| Crystal | Space group | Case | Functional | Remark | Result | observed |
|---|---|---|---|---|---|---|
| NiFe | #129 | (110)-plane biaxial strain: +2%, cell clamped out of plane | DFT (PBEsol) | - | net magnetic moment μ 1.60 μB/atom | unstrained NiFe (alloy, Fm-3m): saturation moment per atom 1.64 μB (magnetic induction) |
| TeSe5 | #5 | - | PET-OMAD-S+D3(BJ) (machine-learned potential) | doubtful: it relaxed to a cell whose proportions differ from the given one's by over 8% | lowest q = 0 optical phonon frequency ν_opt (minus sign if imaginary) 46.57 cm⁻¹ | - |
| Sc2NbSbO8 | Cm | - | r2SCAN meta-GGA | - | mean distance d_avg of the 6 nearest atoms from the Sc site 2.122 angstrom | - |
| Hf6AlBSb | #174 | - | DFT (PBEsol) | - | formation energy from the elements -0.47 eV/atom | - |
| ordered Nb0.8Ta0.2N | #12 | - | PET-OMat-S (machine-learned potential) | - | VRH shear modulus G 104.1 GPa; Young's modulus E in the Hill approximation 278.0 GPa; ν (Hill average) 0.335; isotropic aggregate V_P 6.706 km s⁻¹; transverse sound velocity v_t of the polycrystalline aggregate 3.342 km s⁻¹; Debye temperature from elastic constants 500.6 K | - |
| cubic BaTiO3 | Pm-3m | - | PBE0 | - | theoretical band-gap energy 3.89 eV | band gap 3.41 eV (thermal gap from high-temperature equilibrium conductivity (above 600 C), conductivity minimum vs PO2) |
| MoMg | #221 | lattice parameters set to TiMg values | DFT (PBEsol) | - | mean density of states in a window of roughly ±0.2 eV centred on E_F 1.642 states/eV per atom; average Fermi velocity 3.582 10⁵ m/s; spin polarisation in the vicinity of the Fermi level 24.59 %; C11 -31.20 GPa; C12 119.2 GPa; C44 67.96 GPa | - |
| bcc Ni | - | - | DFT-LDA | - | mean density of states in a window of roughly ±0.2 eV centred on E_F 1.842 states/eV per atom; average Fermi velocity 2.642 10⁵ m/s; spin polarisation in the vicinity of the Fermi level -34.09 %; largest local spin magnetic moment μ_spin 0.380 μ_B; energy relative to the face-centred cubic (fcc) structure 107.5 meV/atom | Ni (fcc, Fm-3m): ordered moment 0.6 μB (for Ni, 0 K, neutron diffraction) |
| IrCo2 | #12 | - | MACE-MPA-0 (machine-learned potential) | - | formation energy from the elements 0.05 eV/atom | - |
| Ga6P5As | #8 | - | GFN1-xTB (tight binding) | without LO-TO splitting | maximum zone-center phonon frequency (no LO-TO splitting) 333 cm⁻¹ | - |
| W2Mo2S5Se3 | #156 | - | RPBE | doubtful: it includes the strain energy of another functional's geometry | formation energy from the elements -0.63 eV/atom | - |
| SnZnTeSe | #160 | - | SevenNet-0 (machine-learned potential) | - | VRH shear modulus G 14.15 GPa; Young's modulus E in the Hill approximation 38.02 GPa; ν (Hill average) 0.343; isotropic aggregate V_P 3.226 km s⁻¹; transverse sound velocity v_t of the polycrystalline aggregate 1.576 km s⁻¹; Debye temperature from elastic constants 172.6 K | - |
| YAlO3 | #155 | +2.4% [1-100] uniaxial strain | DFT (PBEsol) | - | avg. transverse strain ε_T -0.816 % | - |
| PtAuSn6Bi2 | C2 | - | DFT (PBEsol) | - | mean density of states in a window of roughly ±0.2 eV centred on E_F 0.430 states/eV per atom | - |
| HfPtSi2 | #51 | - | DFT (PBEsol) | - | mean density of states in a window of roughly ±0.2 eV centred on E_F 0.516 states/eV per atom | - |
| Y2CdSe4 | #156 | P3m1-ordered, unlike-pair fraction 25% | DFT (PBE) | doubtful: it includes the strain energy of another functional's geometry | relative energy E_rel (reference: P-6m2 ordering) 77.84 meV/atom | - |